ZrSe2 (P-3m1): theory against experiment

Band gap: measured: 1.2 eV (1T); 1.12 eV (single crystal, optical absorption) | calculated: HSE 0.63 eV; LDA (VWN) 0.00 eV; r²SCAN 0.32 eV; GGA-PBEsol 0.00 eV; HSE06 with spin-orbit coupling 0.55 eV; rSCAN 0.29 eV; r2SCAN+rVV10 0.60 eV; GGA-PBE 0.41 eV; PBEsol0 1.21 eV; DFT-LDA 0.00 eV; PBE+rVV10L 0.22 eV; vdW-DF-cx 0.07 eV; mBJ 0.42 eV; rVV10 0.00 eV
Lattice constant a: measured: 3.8 Å (CdI2 type); 3.772 Å (CdI2 type, single crystal); 3.77 Å (1T); 3.771 Å | calculated: PBE+D3(BJ) 3.737 Å
Lattice constant c: measured: 6.14 Å (CdI2 type); 6.148 Å (CdI2 type) | calculated: PBE+D3(BJ) 6.032 Å